Formula, Symmetry, Case, Functional, Remark, Calculated band gap [eV], lab value
Cs2CuIrCl6, No. 225, -, PBEsol, -, 0.24, -
CSe2, P42/mnm, at 3 GPa, optB88-vdW, -, 1.25, -
Zn2SnHfO6, No. 146, -, HSE06@PBE, -, 4.56, -
Cs2Ag2ZrSe4, No. 5, -, r²SCAN, -, 0.37, -
Sr2Ni3ZnGe4, No. 115, -, PBEsol, -, 0.00, -
BaSnBi2, No. 63, -, LDA, -, 0.00, -
Ta5Re3, No. 123, -, HISS, -, 0.00, -
LiLuPtGe, No. 216, -, HSEsol, -, 1.01, -
In3Bi3Te5Se, No. 8, -, r²SCAN+SOC, doubtful: the gap is so narrow that the bands may be crossed or inverted, 0.04, -
MoOs3, No. 59, "(100) biaxial strain, ε = +1.5%", r²SCAN+SOC, -, 0.00, -
WMoO6, -, 2D sheet, GW (G0W0@PBE), -, 3.55, -
ZnO2, No. 225, -, r²SCAN, -, 0.00, "ZnO2 (Pa-3): band gap 4.6 eV (nanostructure, optical absorption)"
tetragonal Zn3P2, -, "(001) biaxial strain, ε = -3%", r²SCAN, -, 0.50, "unstrained Zn3P2 (tetragonal, P42/nmc): band gap 1.5 eV (direct)"
IrAgCuAl5, P3m1, -, M06-SX, -, 0.00, -
TaFe4Hg, No. 216, at the lattice parameters of TaFe4Zn, HISS, -, 0.00, -
Ge2SiN4, Fd-3m, -2.25% biaxial strain in the (001) plane, LDA, -, 1.61, -